| Crystal | Symmetry | Case | experiment | Functional | Remark | top zone-centre optical mode [cm^-1] |
|---|---|---|---|---|---|---|
| SiGe | P3m1 | +2.4% biaxial strain in the (0001) plane | Si0.5Ge0.5 (diamond-type random alloy, Fd-3m): highest zone-centre phonon = 490 cm⁻¹ (film, 300 K, Raman scattering) | Tersoff (force field) | without LO-TO splitting | 473 |
| titania (TiO₂) | Fd-3m | -0.8% uniaxial strain along [001] | unstrained TiO2 (rutile, P42/mnm): highest zone-centre phonon = 826 cm⁻¹ (Raman-active B2g mode) | PBE | without LO-TO splitting | 971 |
| InAl3Sb2As2 | Amm2 | - | - | PBE+D4 | without LO-TO splitting | 345 |
| B₂Al₂N₃P | Pm | - | - | MACE-MPA-0 (machine-learned potential) | without LO-TO splitting | 683 |
| Zn₂SSe | P-4m2 | - | - | MACE-MPA-0 (machine-learned potential) | without LO-TO splitting | 264 |
| TaAsI | P-6m2 | - | - | LDA | without LO-TO splitting | 215 |
| AuCuCl2 | P3m1 | - | - | PBE | without LO-TO splitting | 283 |
| hafnium germanate (HfGeO₄) | Cmmm | -1.6% biaxial strain in the (010) plane | - | PBEsol | without LO-TO splitting | 839 |
| zincblende gallium(III) arsenide | - | - | highest zone-centre phonon = 269 cm⁻¹ (far-infrared ellipsometry) | PBE | without LO-TO splitting | 257 |
| β-tridymite silicon dioxide | P6₃/mmc | - | SiO2 (P42/mnm): highest zone-centre phonon = 966.2 cm⁻¹ (Raman) | Vashishta (force field) | without LO-TO splitting | 570 |
| oldhamite (calcium sulphide) | - | - | highest zone-centre phonon = 229 cm⁻¹ (single crystal, infrared reflection) | PBEsol | without LO-TO splitting | 230 |
| Fe₃Rh | Fm-3m | on the lattice of Fe3Al | - | PBEsol | without LO-TO splitting | 269 |
| SiSnGe₂O₈ | Cmmm | - | - | SevenNet-0 (machine-learned potential) | without LO-TO splitting | 809 |
| Ta₂NbCrV₂C₄ | Pm | - | - | MACE-MPA-0 (machine-learned potential) | without LO-TO splitting | 680 |
| Bi₅SbSe₆ | P3m1 | - | - | GFN1-xTB (tight binding) | without LO-TO splitting | 223 |
| barium silicide (BaSi₂) | P6/mmm | at 1.5 GPa | BaSi2 (orthorhombic, Pnma): highest zone-centre phonon = 486 cm⁻¹ (film, Raman microscopy) | RPBE | without LO-TO splitting | 391 |